cubic Pb2NbZrO6 (space group Fm-3m), +0.5% axial strain in the [110] direction
functional: DFT (PBE)
theoretical density: 8.141 g/cm3
mean distance to the closest neighbouring atom: 2.211 angstrom
shortest Nb nearest-neighbour distance: 2.023 angstrom
maximum first-shell Nb–neighbour separation r_max: 2.026 angstrom
mean transverse normal strain: -0.205 %

hexagonal SrGa2 (space group P6/mmm)
functional: DFT (PBEsol)
theoretical density: 4.964 g/cm3
mean distance to the closest neighbouring atom: 2.806 angstrom
a: 4.324 angstrom
unit-cell parameter c: 4.690 angstrom
⟨dNN⟩ (Sr site, 12-fold coordination): 3.425 angstrom
experiment: a = 4.344, c = 4.732 Å (AlB2 type)

trigonal Hf4S3SeTe4 (space group P3m1)
functional: rev-vdW-DF2
theoretical density: 7.264 g/cm3
mean distance to the closest neighbouring atom: 2.677 angstrom
a: 3.783 angstrom
unit-cell parameter c: 25.81 angstrom
⟨dNN⟩ (Hf site, 6-fold coordination): 2.731 angstrom

SiWN2 (space group P3m1)
functional: DFT (PBE)
theoretical density: 9.419 g/cm3
mean distance to the closest neighbouring atom: 1.829 angstrom
a: 2.896 angstrom
unit-cell parameter c: 5.823 angstrom
⟨dNN⟩ (Si site, 4-fold coordination): 1.756 angstrom

hexagonal SiC (space group P6_3/mmc)
functional: DFT (PBE)
theoretical density: 3.924 g/cm3
mean distance to the closest neighbouring atom: 2.040 angstrom
a: 2.871 angstrom
unit-cell parameter c: 4.754 angstrom
shortest distance between silicon and a neighbouring atom: 2.040 angstrom
experiment: SiC (moissanite (hexagonal), P63mc): density 3.2 g/cm³

orthorhombic Sn2HfTiO6 (space group Amm2)
functional: DFT (r2SCAN)
theoretical density: 6.898 g/cm3
mean distance to the closest neighbouring atom: 1.967 angstrom
a: 7.841 angstrom
lattice constant b: 5.767 angstrom
unit-cell parameter c: 5.960 angstrom
⟨dNN⟩ (Sn site, 5-fold coordination): 2.442 angstrom

ScFeO3 (space group R3m)
functional: DFT (PBEsol)
theoretical density: 4.634 g/cm3
mean distance to the closest neighbouring atom: 1.898 angstrom
a: 5.174 angstrom
unit-cell parameter c: 6.900 angstrom
⟨dNN⟩ (Sc site, 3-fold coordination): 2.058 angstrom

orthorhombic SrHg (space group Cmcm)
functional: DFT (PBEsol)
theoretical density: 7.477 g/cm3
mean distance to the closest neighbouring atom: 3.268 angstrom
a: 4.192 angstrom
lattice constant b: 11.95 angstrom
unit-cell parameter c: 5.109 angstrom
⟨dNN⟩ (Hg site, 9-fold coordination): 3.328 angstrom

GePbCSn (space group P3m1)
functional: rev-vdW-DF2
theoretical density: 7.089 g/cm3
mean distance to the closest neighbouring atom: 2.363 angstrom
a: 4.041 angstrom
unit-cell parameter c: 6.800 angstrom
⟨dNN⟩ (Pb site, 3-fold coordination): 2.433 angstrom

monoclinic Fe3Rh3AsP2 (space group Pm)
functional: DFT (PBE)
theoretical density: 8.669 g/cm3
mean distance to the closest neighbouring atom: 2.349 angstrom
a: 6.091 angstrom
lattice constant b: 3.544 angstrom
unit-cell parameter c: 6.123 angstrom
interaxial angle β in the conventional cell: 117.3 °

tetragonal Be3CdO4 (space group I-42m)
functional: DFT (r2SCAN)
theoretical density: 4.840 g/cm3
mean distance to the closest neighbouring atom: 1.736 angstrom
a: 4.227 angstrom
unit-cell parameter c: 7.814 angstrom
⟨dNN⟩ (Cd site, 4-fold coordination): 2.100 angstrom

Nb2O5 (space group Cmmm)
functional: DFT (PBE)
theoretical density: 4.488 g/cm3
mean distance to the closest neighbouring atom: 1.942 angstrom
a: 3.849 angstrom
lattice constant b: 13.17 angstrom
unit-cell parameter c: 3.880 angstrom
⟨dNN⟩ (Nb site, 6-fold coordination): 2.004 angstrom
experiment: Nb2O5 (phase not stated): density 4.55 g/cm³

hexagonal NbWN2Br2 (space group P-6m2)
functional: DFT (PBEsol)
theoretical density: 8.488 g/cm3
mean distance to the closest neighbouring atom: 2.367 angstrom
a: 3.108 angstrom
unit-cell parameter c: 10.86 angstrom
⟨dNN⟩ (W site, 6-fold coordination): 2.625 angstrom

Ruddlesden-Popper Sr3Mo2O7 (space group I4/mmm)
functional: DFT (PBEsol)
theoretical density: 5.924 g/cm3
mean distance to the closest neighbouring atom: 2.121 angstrom
a: 3.950 angstrom
unit-cell parameter c: 20.37 angstrom
⟨dNN⟩ (Mo site, 6-fold coordination): 1.982 angstrom
experiment: a = 3.967, c = 20.588 Å (powder, X-ray diffraction)

orthorhombic GeF2 (space group P2_12_12_1)
functional: rev-vdW-DF2
theoretical density: 3.888 g/cm3
mean distance to the closest neighbouring atom: 1.908 angstrom
a: 4.582 angstrom
lattice constant b: 5.185 angstrom
unit-cell parameter c: 7.954 angstrom
shortest distance between germanium and a neighbouring atom: 1.902 angstrom
experiment: density 3.64 g/cm³ (orthorhombic, 298 K), a = 4.682, b = 5.158, c = 8.312 Å (diffraction, on the paper's own axes)

La2ScTa (space group Pmm2)
functional: DFT-LDA
theoretical density: 8.570 g/cm3
mean distance to the closest neighbouring atom: 3.113 angstrom
a: 3.141 angstrom
lattice constant b: 5.421 angstrom
unit-cell parameter c: 5.732 angstrom
⟨dNN⟩ (Ta site, 12-fold coordination): 3.238 angstrom